formula  space group  case  method  remark  result  experimental value
Co1 Hf8 Rh1 Zn2  No. 139  -  r2SCAN+rVV10  -  enthalpy of formation -0.33 eV per atom  -
Cu1 In1 S1 Te1  No. 24  -  DFT (r2SCAN)  doubtful: the gap is so narrow that the bands may be inverted  electron effective mass 0.05 m0  -
Cu1 Fe1 Ni2  No. 123  lattice fixed to that of FePd2Cu  TM  -  average DOS within approximately ±0.2 eV of the Fermi level 0.902 states/eV per atom; average Fermi velocity 3.346 10⁵ m/s; spin polarization near the Fermi level -60.16 %; largest single-site spin moment (m_max) 2.982 μ_B  -
Se2 Sn1  No. 194  -  PET-OMat-S (machine-learned potential)  doubtful: it includes the strain energy of another functional's geometry  relative energy (octahedral 1T polymorph taken as zero) 214.8 meV atom⁻¹  -
C3 Nb1 Ta1 V2  No. 160  -  hybrid DFT (HSE06)  -  cell volume per atom 10.9 Å³/atom  -
Ba2YTaO6  C2/m  -  MGGAC  doubtful  electron effective mass 0.67 m0  -
Cs1 H1 Na1 P1  No. 156  -  PBEsol+D4  without LO-TO splitting  top zone-centre optical mode 2154 1/cm  -
Cd4 S3 Se1  No. 215  -  hybrid DFT (HSE06)  -  E_mix (ref. CdS and CdSe, both F-43m) 4.741 meV atom⁻¹  -
Ag2B  Pnnm  -  DFT (r2SCAN)  doubtful: it relaxed to a cell whose proportions differ from the given one's by over 8%  average DOS within approximately ±0.2 eV of the Fermi level 0.398 states/eV per atom  -
Br2 Cl2 In1 O4 Sc3  No. 42  -  rVV10  -  electron effective mass 0.66 m0  -
Zn2Cd2Se3Te  Pm  -  DFT (r2SCAN)  doubtful  static dielectric constant 10.4  -
Bi1 Sc1 Se3  No. 11  -  hybrid DFT (HSE06)  -  enthalpy of formation -1.16 eV per atom  -
MgPtZnIn  F-43m  -  hybrid DFT (HSE06)  -  cell volume per atom 17.2 Å³/atom  -
Cl1 In1 La2 S4  No. 12  -  r2SCAN+D3(BJ)-ATM  doubtful: it includes the strain energy of another functional's geometry  enthalpy of formation -2.07 eV per atom  -
D019 Ti3Al  -  -  DFT (PBEsol)  -  enthalpy of formation -0.29 eV per atom  formation enthalpy -100 kJ/mol
Ca2MgY  P4mm  -  TPSS  -  enthalpy of formation 0.01 eV per atom  -